{"formula": "α-lead tin tetrafluoride", "xc": "PBEsol", "E_f [eV atom⁻¹]": -2.27}
{"formula": "Cu₄S₃", "sg": "No. 176", "xc": "r2SCAN", "frequency of the lowest Γ-point optical mode [cm-1]": 56, "highest Γ-point phonon frequency without LO–TO splitting [cm-1]": 343}
{"formula": "Cs3Mg2F7", "sg": "I4/mmm", "xc": "r²SCAN+rVV10", "E_f [eV atom⁻¹]": -3.45}
{"formula": "KLiY2Ge2S6", "sg": "P21/m", "xc": "r²SCAN+rVV10", "elongation of the Wulff shape": 1.59, "flatness of the crystal's equilibrium form": 1.56, "Wulff area fraction of the main facet family [%]": 45, "average surface energy γ_avg of the Wulff particle [J/m^2]": 0.34, "E_form (5 nm NP) [eV atom⁻¹]": -1.424, "sphericity of the Wulff shape": 0.81}
{"formula": "Ba2(PO4)Br", "sg": "Pbcm", "xc": "r²SCAN+rVV10", "density ρ [g/cc]": 4.93, "energy above the convex hull of competing phases [meV/atom]": 2, "crystal binding energy relative to isolated atoms [eV atom⁻¹]": 5.68}
{"formula": "Al₂CrTe₄", "sg": "No. 164", "xc": "r²SCAN+U+rVV10", "V/N [Å³ per atom]": 30.1}
{"formula": "2H-molybdenum(IV) telluride", "case": "neutral point defect V(Mo), Mo-rich growth conditions", "xc": "r²SCAN+rVV10", "E_f [eV]": 3.92}
{"formula": "Sm₂YAu₃Sb₄", "sg": "No. 166", "xc": "r2SCAN", "density ρ [g/cc]": 9.12, "energy above the convex hull of competing phases [meV/atom]": 200, "DOS(EF) [per eV per atom]": 0.41}
{"formula": "Na₂MgAl₂SiO₄(PO₄)₂", "sg": "No. 142", "xc": "r2SCAN", "density ρ [g/cc]": 3.50, "energy above the convex hull of competing phases [meV/atom]": 28, "crystal binding energy relative to isolated atoms [eV atom⁻¹]": 5.66}
{"formula": "Sr₂SnSe₃", "sg": "No. 15", "xc": "r2SCAN", "total magnetic moment per atom [μ_B/atom]": 0.00}
{"formula": "PdTi5Si12O36", "sg": "C2", "case": "(10-1) surface", "xc": "r2SCAN", "surface energy [J/m^2]": 0.83}
{"formula": "Ruddlesden-Popper SrLa₂Al₂O₇", "sg": "No. 139", "xc": "r2SCAN", "total magnetic moment per atom [μ_B/atom]": 0.00}
{"formula": "RaAl₄", "sg": "No. 139", "xc": "r2SCAN", "formation energy E_f of the most favorable swap defect between two different elements [eV]": 4.19}
{"formula": "Cs₅RbPtTe₂", "sg": "No. 6", "xc": "r²SCAN+rVV10", "theoretical bandgap energy [eV]": 2.23}
{"formula": "AcPdTl", "sg": "No. 194", "xc": "r2SCAN", "total magnetic moment per atom [μ_B/atom]": 0.00}
{"formula": "Sm3Ru4Ge13", "sg": "Pm-3n", "case": "compare: mixture", "expt.": "volume = 18.32 Å³/atom (diffraction)", "xc": "RPBE", "remark": "4f levels left out", "V_RPBE [Å³ per atom]": 19.27, "RPBE formation energy [eV atom⁻¹]": -0.408}
{"formula": "(011̄2)-oriented CaTa₂N₂ surface", "sg": "No. 166", "xc": "r2SCAN", "vacuum work function [eV]": 1.89}
{"formula": "Mg₃₈GeO₄₀", "sg": "No. 1", "xc": "HSE06", "theoretical bandgap energy [eV]": 5.95}
{"formula": "In2Ga4SeS5", "sg": "Cc", "case": "(11-3) surface", "xc": "r²SCAN+rVV10", "surface energy [J/m^2]": 0.69}
{"formula": "florenskyite (TiFeP)", "xc": "r2SCAN", "V/N [Å³ per atom]": 12.6}
{"formula": "(100)-oriented antiperovskite Co₃InN surface", "xc": "r2SCAN", "surface energy [J/m^2]": 1.35}
{"formula": "Pd₉Si₂", "sg": "No. 62", "xc": "r2SCAN", "V/N [Å³ per atom]": 14.6}
{"formula": "Lu₂PtGe₆", "sg": "No. 12", "xc": "r2SCAN", "E_f [eV atom⁻¹]": -0.58}
{"formula": "Ti₈Ga₂C₄Sb₃", "sg": "No. 160", "xc": "r2SCAN", "remark": "the magnetic order is undecided", "maximum local magnetic moment [μ_B]": 0.12, "magnetization [T]": 0.03, "absolute value of the spin polarization at EF [%]": 24}